Experiment gives Sn (Fd-3m) a band gap of 0.0 eV (α, 0 K). At the HSEsol level, gray tin (Sn) shows a theoretical energy band gap of 0.00 eV.
At the HSE06 level, Tl2Te3 in #9 shows a lattice parameter along the a axis of 12.147 Å, a cell length b of 6.768 Å, a c of 10.429 Å and a lattice angle β of 121.57 °.
In the lab, TiS3 (P21/m) shows a band gap of 0.9 eV (77 K, photocurrent spectroscopy). At the B3LYP level, TiS3 in P21/m (remark: it relaxed far from the starting structure) shows a theoretical energy band gap of 1.56 eV.
Measurements on Ba2YCu3O7 (Pmmm) find a = 3.82, b = 3.885, c = 11.676 Å (diffraction, on the paper's own axes). At the revTPSS level, Ba2YCu3O7 in Pmmm shows a lattice parameter along the a axis of 3.814 Å, a cell length b of 3.893 Å and a c of 11.547 Å.
According to PBEsol, double perovskite NbAlSr2O6 has an electronic dielectric constant of 4.64.
Experimentally, Na7Co2O6 (C2/c) has a volume of 14.47 Å³/atom (diffraction). According to PBE+D3, Na7Co2O6 in C2/c has a cell volume per atom of 14.0 Å³/atom.
In experiments on FeLa4Sb2S10 (phase not stated), the optical gap is 1.0 eV. According to HSE06, corrected for spin-orbit coupling, FeLa4Sb2S10 in #57 has a theoretical energy band gap of 2.11 eV.
At the BLYP level, InKSe2 in #15 shows a formation energy of -0.97 eV/atom.
In the lab, NiF2 (P42/mnm) shows a formation enthalpy of -157.5 kcal/mol (298 K). At the PBE0 level, rutile NiF2 shows a formation energy of -2.50 eV/atom.
At the r2SCAN+D3 level, Ba6Al4B14O33 in #2 shows a formation energy of -2.98 eV/atom.
In the lab, Cr5B3 (I4/mcm) shows a formation enthalpy of -248.9 kJ/mol (tetragonal, 298 K). According to r2SCANh, Cr5B3 in #140 has a formation energy of -0.03 eV/atom.
At the r2SCAN level, Ti2GeC MAX phase in P63/mmc shows a C11 of 307 GPa, a C12 of 83.8 GPa, a C13 of 101 GPa, a C44 of 124 GPa and a C66 of 112 GPa.
According to r2SCAN+D3, In2SrAs2 in #194 has a C33 of 98.2 GPa, a C44 of 31.4 GPa and a C66 of 35.3 GPa.
In experiments on RhSe2 (Pa-3), a = 5.982 Å (diffraction). At the BEEF-vdW level, pyrite-type RhSe2 shows a lattice parameter along the a axis of 6.141 Å.
In the lab, MnNa2Ge2Se6 (I4/mcm) shows an optical gap of 1.93 eV (an indirect gap, at an unstated temperature, by UV-vis-NIR spectroscopy). According to HSEsol, MnNa2Ge2Se6 in #140 has a theoretical energy band gap of 2.52 eV.
In the lab, MoBaO4 (I41/a) shows a = 5.62, c = 12.82 Å (scheelite, X-ray diffraction). At the HSEsol level, scheelite-type MoBaO4 shows a lattice parameter along the a axis of 5.559 Å and a c of 12.590 Å.